Simulation summary

* Cu₂Ni₃Sn₂ (space group C2/m, No. 12): DFT-r2SCAN shortest center-to-vertex distance in the Cu coordination polyhedron 2.393 Å, largest Cu–ligand distance in the first coordination shell 2.773 Å
* AlCo3Ag (space group R3m): DFT-r2SCAN net magnetization 0.98 μ_B/atom
* Zr₅Tl (space group Cmmm, No. 65): RPA@r2SCAN E_f -0.08 eV atom⁻¹
* Na₃PS₄ (space group Pmn2₁, No. 31): DFT-PBEsol effective mass of electrons 0.47 mₑ
* C9H11ClN2O (space group P-1), at 1 GPa: rVV10 (remark: doubtful) effective mass of electrons 4.91 mₑ
* Sn₂H₂Cl₄ (space group P2₁/c, No. 14): G0W0+BSE ground-state direct-exciton binding energy 0.977 eV, lowest bright exciton energy 4.679 eV, n_BSE(589 nm) 1.941
* LaPd₃B (space group Pm3̄m, No. 221), lattice fixed to that of YbPd₃B: HISS computed energy band gap 0.00 eV
* inverse trirutile Cr₂TeO₆, AFM stacking of FM (100) layers: r2SCAN0 computed min. direct gap 4.327 eV, largest local magnetic moment (spin contribution) 2.873 μB [experiment: Cr2TeO6 (P42/mnm): ordered moment 2.45 μB (powder, for Cr, 4.2 K, neutron diffraction)]
* B₆NP₄As (space group P3m1, No. 156), pressurized to 2.5 GPa: DFT-HSE06 change in cell volume -1.329 %
* Li₅MnPt₆ (space group Immm, No. 71): r2SCAN+rVV10 (remark: not the ground state) N(E) within ~0.4 eV of EF 0.390 states/eV per atom, spin polarization around the Fermi energy 7.50 %, largest local magnetic moment (spin contribution) 4.067 μB
* Zr₂SnTiTe₈ (space group C2/m, No. 12), -1.5% isotropic strain within the (001) plane: rev-vdW-DF2 N(E) within ~0.4 eV of EF 0.491 states/eV per atom, strain energy per atom 2.882 meV atom⁻¹, mean in-plane stress σ∥ (positive = tensile) -0.888 GPa
* ZnTe (space group P6422), -2.4% biaxial strain in the (11-20) plane: HLE17 computed energy band gap 0.84 eV [experiment: unstrained ZnTe (F-43m): band gap 2.26 eV]
* CdZn7S6Se2 (space group P3m1): MACE-MPA-0 (machine-learned potential) (remark: without LO-TO splitting) highest phonon wavenumber at q = 0 (without LO–TO splitting) 319 cm⁻¹
* La₄GeZrO₁₀ (space group Amm2, No. 38): DFT-HSE06 computed energy band gap 4.58 eV
* C₃H₅NO₂ (space group P1̄, No. 2): r2SCAN+D3(BJ) computed min. direct gap 6.107 eV
* Ta6W (space group C2/m): EAM (force field) V/N 17.6 Å3/atom